First-principles data

- ScCu₂GaO₄ [P-3m1], +1.5% (0001) biaxial strain: DFT (PBEsol) (remark: doubtful) direction-averaged hole mass m_h (harmonic mean) 2.131 m₀
- ordered Mg₀.₅Zn₀.₅O [P3m1], under an applied pressure of 5 GPa: DFT (PBE) (remark: without LO-TO splitting) highest-frequency Γ mode without LO–TO splitting 547 cm^-1
- PdCo₃GeSi₃ [Pm]: SevenNet-l3i5 (machine-learned potential) (remark: doubtful: it relaxed to a cell whose proportions differ from the given one's by over 8%) E_f -0.46 eV atom⁻¹
- ThCr2Si2-type BaFe₂As₂: MACE-MPA-0 (machine-learned potential) volume per atom 19.6 Å3/atom [measured: volume 20.43 Å³/atom (293 K, diffraction)]